In the lab, unstrained BiFeO3 (R3c) shows a density of 8.31 g/cm³ (polycrystal, pycnometer). In the lab, unstrained BiFeO3 (rhombohedral perovskite, R3c) shows a = 5.581, c = 13.876 Å (powder, calcined at 800 C, multiphase sample, XRD Rietveld). At the HSE level, rhombohedral BiFeO3 (R3c, no. 161) (biaxial ε_∥ = -2%, (11-20) plane) shows a lattice constant a of 5.514 Å, a lattice constant c of 13.70 Å, a density of 8.498 g/cm³, a mean distance to the nearest neighbour of 2.001 Å, a shortest distance from Bi to its first shell of neighbours of 2.238 Å and a longest distance from Bi to its first shell of neighbours of 2.540 Å. According to r²SCAN, InAl3BP5 (Cm, no. 8) has an energy of formation of -0.5 eV/atom. According to GGA-PBEsol, CrCo2Ge (P4/mmm, no. 123) (biaxial ε_∥ = -1.6%, (110) plane) has a lattice constant a of 3.938 Å, a lattice constant c of 2.923 Å, a density of 8.889 g/cm³, a mean distance to the nearest neighbour of 2.452 Å, a shortest distance from Co to its first shell of neighbours of 2.452 Å and a longest distance from Co to its first shell of neighbours of 2.923 Å. At the PBEsol+DMFT level, Sc2Ru3Co (R-3m, no. 166) (+1% [0001] uniaxial strain) shows a calculated band gap of 0.0 eV. At the GGA-PBEsol level, CaCrCoC2 (I-4m2) shows an elastic constant C13 of 45.99 GPa, an elastic constant C33 of 169.6 GPa, an elastic constant C44 of 28.29 GPa, a largest spin moment on one atom of 0.413 μB, a Poisson's ratio (Hill average) of 0.267 and a longitudinal speed of sound in a polycrystal of 6.435 km/s. According to OFR2, ordered YP0.2As0.8 (Immm, no. 71) has a density of states within about 0.2 eV of the Fermi level of 0.090 states/eV per atom. Experimentally, unstrained AuIn2 (Fm-3m) has a volume of 22.91 Å³/atom (diffraction). According to PET-OMat-S (machine-learned potential), AuIn2 (Pnma, no. 62) (biaxial ε_∥ = +0.8%, (100) plane) has a volume of 24 Å³/atom. According to r²SCAN, KRbCd2Ir2Cl12 (C2, no. 5) (+2% [100] uniaxial strain) (remark: doubtful) has a mean electron mass of 4.94 m_e. According to GW (G0W0 from r2SCAN), ZrGeO4 (P4/nbm, no. 125) (under biaxial strain of +2% in the (001) plane, other dimensions fixed) has a calculated band gap of 5.2 eV. According to r²SCAN, Ga5N4P (I-4m2) (+0.5% biaxial strain in the (001) plane) has a strain normal to the (001) plane of -0.581 %. According to PET-MAD-S 1.6 (machine-learned potential), Cs2ScAgH6 (Fm-3m, no. 225) has a lowest optical phonon at the zone centre (negative if imaginary) of -37.22 cm⁻¹. As measured, In7Te10 (R32) has a = 14.873, c = 18.91 Å (diffraction). At the r²SCAN level, In7Te10 (R32) shows a lattice constant a of 15.26 Å, a lattice constant c of 19.21 Å, a density of 5.346 g/cm³, a mean distance to the nearest neighbour of 2.790 Å, a shortest distance from Te to its first shell of neighbours of 2.744 Å and a longest distance from Te to its first shell of neighbours of 2.872 Å. At the GGA-PBEsol level, CoAu5In2Bi2 (P3m1, no. 156) shows a volume of 21 Å³/atom. According to PET-MAD-S 1.6 (machine-learned potential), Ca3Ga4Si2 (C2/m) (-2% uniaxial strain along [100]) has a volume of 22 Å³/atom. According to HSE, HfZrIr2Co2Pb2 (P-4m2) (remark: doubtful: it relaxed to a cell whose proportions differ from the given one's by over 8%) has a calculated band gap of 0.4 eV. According to r²SCAN, CuAgCdSnSe2Te2 (P1, no. 1) (remark: doubtful: the gap is so narrow that the bands may be crossed or inverted) has a calculated band gap of 0.1 eV. At the HLE17 level, BeCdZnSe3 (Imm2) shows a calculated band gap of 2.4 eV. At the HSE level, B3Al4As6Sb (Imm2, no. 44) shows a density of 4.363 g/cm³, a mean distance to the nearest neighbour of 2.284 Å, a lattice constant a of 3.741 Å, a lattice constant b of 3.752 Å, a lattice constant c of 38.59 Å and a mean distance from the B site to its 4 nearest neighbours of 2.203 Å. At the GGA-PBEsol level, FeAu5Ag2 (I4/mmm, no. 139) (remark: without LO-TO splitting) shows a top optical phonon of 170 cm-1. At the DD-r2SCANH level, InSO3H (P-1, no. 2) (cell parameters taken from InSeO3H) shows a calculated smallest direct gap of 3.602 eV and a median energy of the optical transitions of 10.17 eV. According to PBEsol+DMFT, VPt2Se6 (P-3m1) has a largest lasting moment of a d shell in the paramagnet of 1.460 μB, a largest instantaneous moment of a d shell of 2.192 μB and a mass enhancement of the quasiparticles of 2.193. At the HSE level, AlIn5Sb6 (P31m, no. 157) shows a calculated band gap of 0.6 eV. At the rVV10 level, C6H6I2N2O (P-1, no. 2) shows an energy of formation of -0.3 eV/atom. At the PET-OMAD-S (machine-learned potential) level, Pb7SnS6Se2 (C2/m, no. 12) shows a bulk modulus of 52 GPa.